Calculations on Ga₄Al₃In₃P₄Sb₆ (space group Cm, no. 8) (at 6 GPa) with HSE yield a calculated E_g of 0.85 eV.
Calculations on Pt₂GeSn (space group Amm2, no. 38) with HSE yield a calculated E_g of 0.00 eV.
With HSE06+D3(BJ), we obtain for C14H10Cl4FeO2S7 (space group P-1) (at 4 GPa) a calculated E_g of 0.60 eV.
Calculations on ZrMo₂SiC₄ (space group P3m1, no. 156) with HSE yield a calculated E_g of 0.00 eV.
With LDA, we obtain for SnCd₃S₄ (space group Pm, no. 6) a calculated E_g of 0.94 eV.
Calculations on Cs₂NaCrI₆ (space group P3̄m1, no. 164) with r²SCAN yield a calculated E_g of 1.28 eV.
In experiments on unstrained AgAlS2 (I-42d), the band gap is 3.13 eV (single crystal, room-temperature gap). With r²SCAN, we obtain for AgAlS2 (space group P3m1) (+1.5% shear strain between [1-100] and [0001]) a calculated E_g of 2.31 eV.
With optB88-vdW, we obtain for SnFBr (space group C2/m, no. 12) a calculated E_g of 2.33 eV.
With r2SCAN+D3(BJ), we obtain for Hf4ZrS9Te (space group P3m1) (-1% biaxial strain in the (0001) plane) a calculated E_g of 0.00 eV.
With HSE12s, we obtain for WGe2 (space group I4/mmm) a calculated E_g of 0.00 eV.
With r²SCAN, we obtain for InGa₆N₇ (space group R3m, no. 160) (-1.5% uniaxial strain along [1-100]) a calculated E_g of 1.00 eV.
Calculations on cubic double perovskite strontium aluminum niobate (+1.5% biaxial strain in the (001) plane) with HSE yield a calculated E_g of 4.50 eV.
Experimentally, YTaN2O (alloy, Pnma) at ambient pressure has a band gap of 2.1 eV (diffuse reflectance). With HSE, we obtain for YTaN₂O (space group P4mm, no. 99) (at 10 GPa) a calculated E_g of 1.79 eV.
Calculations on Sc₅C (space group R3̄m, no. 166) with r²SCAN yield a calculated E_g of 0.00 eV.
Calculations on Sr₃HfTiO₇ (space group I4mm, no. 107) (+0.75% biaxial strain in the (110) plane) with PBE0 yield a calculated E_g of 4.01 eV.
With HSE, we obtain for ZrMnO₄ (space group P2₁/c, no. 14) (at 3 GPa) a calculated E_g of 2.42 eV.
With TASK, we obtain for Ba₄Au₂BiP (space group Pmmm, no. 47) a calculated E_g of 0.66 eV.
Calculations on Cd3HgSTe3 (space group R3m) with HSE yield a calculated E_g of 0.00 eV.
Calculations on Mg₂LaBiO₆ (space group R3, no. 146) (R3 order with 25% unlike pairs) with r²SCAN yield a calculated E_g of 2.03 eV.
Calculations on AuCuIn (space group P-6m2) with r²SCAN yield a calculated E_g of 0.00 eV.
With WC, we obtain for Y6ScInN8 (space group P2/m) (-1.5% biaxial strain in the (100) plane, other dimensions held) a calculated E_g of 0.39 eV.
Calculations on Ba₂Sc₂O₅ (space group Pbam, no. 55) (at 8 GPa) with r²SCAN yield a calculated E_g of 3.24 eV.
Calculations on Ag₂HgSiS₂Te₂ (space group C2, no. 5) with evGW0@r2SCAN yield a calculated E_g of 1.14 eV.
Calculations on Na₂Li₂MgZnTe₄ (space group Cm, no. 8) with r²SCAN yield a calculated E_g of 1.68 eV.